{"compound": "Si2As3PO14", "space_group": "P1", "system": "-1% biaxial strain in the (001) plane", "method": "PBEsol", "volume [Å³/atom]": 10.3}
{"compound": "Sr2ZrHfO6", "space_group": "P4/mmm", "system": "at 8 GPa", "method": "PBEsol", "volume [Å³/atom]": 13.3}
{"compound": "W2MoReSe8", "space_group": "P3m1", "method": "PBE+D3(BJ)", "volume [Å³/atom]": 19.6}
{"compound": "Cu6CTe", "space_group": "P-6m2", "method": "PBE", "volume [Å³/atom]": 14.6}
{"compound": "ordered Si0.5Ge0.5", "space_group": "Imm2", "system": "-2.25% biaxial strain in the (100) plane", "method": "PET-OMAD-S (machine-learned potential)", "volume [Å³/atom]": 20.6}
{"compound": "GaAl2BAs4", "space_group": "Cm", "method": "PBEsol", "volume [Å³/atom]": 20.4}
{"compound": "Mo2CoS4", "space_group": "C2/m", "system": "-1% biaxial strain in the (010) plane", "method": "PET-OMat-S (machine-learned potential)", "volume [Å³/atom]": 15.1, "expt.": "unstrained Mo2CoS4 (C2/m): volume = 15.82 Å³/atom (diffraction)"}
{"compound": "CuInSe2", "space_group": "I41/amd", "method": "PBEsol", "volume [Å³/atom]": 19.9, "expt.": "CuInSe2 (I-42d): volume = 24.26 Å³/atom (diffraction)"}
{"compound": "TiRh", "space_group": "P4/mmm", "system": "-3% biaxial strain in the (110) plane", "method": "revTPSS", "volume [Å³/atom]": 14.2, "expt.": "unstrained TiRh (P4/mmm): volume = 14.60 Å³/atom (diffraction)"}
{"compound": "ordered Ge1.5Si1.5N4", "space_group": "Cc", "method": "MACE-MPA-0 (machine-learned potential)", "volume [Å³/atom]": 11.7}
{"compound": "Cs2NaI3", "space_group": "P-3m1", "method": "RPBE+D3", "volume [Å³/atom]": 53.6}
{"compound": "ZrTiS2Se2", "space_group": "P3m1", "system": "-3% biaxial strain in the (0001) plane", "method": "LDA", "volume [Å³/atom]": 19.8}
{"compound": "NbSSe", "space_group": "P3m1", "method": "PBE+D3(BJ)", "volume [Å³/atom]": 20.0}
{"compound": "NaCl-type ScBi", "method": "r2SCAN+SOC", "volume [Å³/atom]": 27.0}
{"compound": "Co2GeSi", "space_group": "P21", "system": "+2.4% uniaxial strain along [001]", "method": "PBEsol", "volume [Å³/atom]": 11.3}
{"compound": "Pt2BeAg", "space_group": "Fm-3m", "method": "PBE", "volume [Å³/atom]": 14.5}
{"compound": "NaLiSe", "space_group": "F-43m", "system": "-1.5% biaxial strain in the (001) plane", "method": "PET-OMAD-S+D3(BJ) (machine-learned potential)", "volume [Å³/atom]": 20.5}
{"compound": "Co3Cu2", "space_group": "C2/m", "system": "-0.8% biaxial strain in the (100) plane", "method": "MACE-MPA-0 (machine-learned potential)", "volume [Å³/atom]": 11.3}
{"compound": "skutterudite IrSb3", "system": "-1.6% uniaxial strain along [111]", "method": "PBEsol", "volume [Å³/atom]": 24.8, "expt.": "unstrained IrSb3 (Im-3): volume = 24.76 Å³/atom (diffraction)"}
{"compound": "Pd", "space_group": "Fm-3m", "system": "at 1.5 GPa", "method": "PET-OMat-S (machine-learned potential)", "volume [Å³/atom]": 15.2, "expt.": "Pd (Fm-3m) at ambient pressure: volume = 14.75 Å³/atom (diffraction)"}
{"compound": "HfNiGeSi", "space_group": "Pm", "system": "-2.4% biaxial strain in the (001) plane", "method": "PET-OMat-S (machine-learned potential)", "volume [Å³/atom]": 15.3}
{"compound": "Pb3AsPO8", "space_group": "R3m", "method": "PET-OMat-S (machine-learned potential)", "volume [Å³/atom]": 14.7}
{"compound": "Sn3SSe2", "space_group": "P-3m1", "method": "CHGNet 0.3.0 (machine-learned potential)", "volume [Å³/atom]": 26.8}
{"compound": "Ga4Al2N3As3", "space_group": "P3m1", "system": "-3% biaxial strain in the (0001) plane", "method": "r²SCAN", "volume [Å³/atom]": 15.7}